With AM05, we obtain for Ti4TaCu3 (P4/mmm) an average volume per atom of 14.7 Å³ per atom. In the lab, unstrained ScN (Fm-3m) shows a volume of 11.39 Å³/atom (diffraction). With SCAN, we obtain for B1 scandium nitride (+3% [111] uniaxial strain) an average volume per atom of 11.6 Å³ per atom. Experiment gives unstrained AlAs (F-43m) a volume of 22.67 Å³/atom (diffraction). Calculations on wurtzite aluminum arsenide (P6_3mc) (+2.4% [0001] uniaxial strain) with AM05 yield an average volume per atom of 23.4 Å³ per atom. Experiment gives SbSeI (Pnma) a volume of 31.15 Å³/atom (diffraction). With PET-OMAD-S+D3(BJ) (machine-learned potential), we obtain for SbSeI (antimony selenoiodide) (P3m1) an average volume per atom of 29.6 Å³ per atom. Calculations on Hf2ZnN (P63/mmc) (at 4.5 GPa) with PBEsol yield an average volume per atom of 14.8 Å³ per atom. Calculations on In4AuSb5 (Imm2) with r2SCAN+SOC yield an average volume per atom of 33.9 Å³ per atom. Calculations on Li2MgSnSe4 (P2/m) with HSE06 yield an average volume per atom of 20.8 Å³ per atom. Calculations on ZrMoZn4 (F-43m) ((111) plane strained biaxially by +1%) with LDA yield an average volume per atom of 14.4 Å³ per atom. With r2SCAN+SOC, we obtain for Ca2Pt3Zn (R-3m) an average volume per atom of 18.3 Å³ per atom. Calculations on TiRhCuGa (F-43m) ((111) plane strained biaxially by +2.4%) with HSE06 yield an average volume per atom of 14.2 Å³ per atom. With PET-OMat-S (machine-learned potential), we obtain for CoIr2Si6 (P-3m1) an average volume per atom of 14.7 Å³ per atom. In experiments on Nb3Sn (Pm-3n), the volume is 18.42 Å³/atom (diffraction). With PET-OMAD-S (machine-learned potential), we obtain for A15 triniobium tin an average volume per atom of 18.2 Å³ per atom.